DFT results

crystal; symmetry; system; functional; remark; calculated smallest direct gap [eV]; experiment
cubic LiNaSiH₆; F4̄3m; -; r2SCAN; -; 2.515; -
tetragonal Al₂YLaO₆; I4̄2m; at the lattice parameters of LaBiAl₂O₆; SCAN; -; 4.183; -
monoclinic ordered CuCl₀.₂₅I₀.₇₅; Cm; +3.6% shear deformation between [001] and [010]; PBE; -; 0.652; -
rhombohedral ordered LiTa₀.₅Nb₀.₅O₃; R3̄; -1% (0001) biaxial strain; HSE06@PBE; -; 4.892; -
CdZnSSe; Pmm2; -; GW (G0W0@PBE); -; 1.628; Cd0.5Zn0.5S0.5Se0.5 (wurtzite, P63mc): band gap = 2.45 eV (film, 300 K, optical transmission)
rhombohedral ordered PbS₀.₅Se₀.₅; R3̄m; -; PBE; -; 0.462; PbS0.5Se0.5 (alloy, Fm-3m): band gap = 0.33 eV (300 K)
monoclinic ordered W₀.₅Mo₀.₅S₀.₂₅Se₁.₇₅; Pm; under biaxial strain of +4.5% in the (001) plane, other dimensions fixed; PBE+D3(BJ); -; 0.955; -
tetragonal ScMg₂PO₂; I4/mmm; -; r2SCAN; doubtful: the gap is so narrow that the bands may be crossed or inverted; 0.042; -
wurtzite beryllium telluride; -; -; LDA; -; 2.787; BeTe (F-43m): smallest direct gap = 4.2 eV
PtZnO2; P4/nmm; -; rev-vdW-DF2; -; 0.812; -
hexagonal ordered YIn₀.₅Ga₀.₅O₃; P6̄m2; -; r2SCAN0; -; 5.346; -
monoclinic Al₃Ga₂BN₆; Cm; -; PBE0@PBE; -; 5.079; -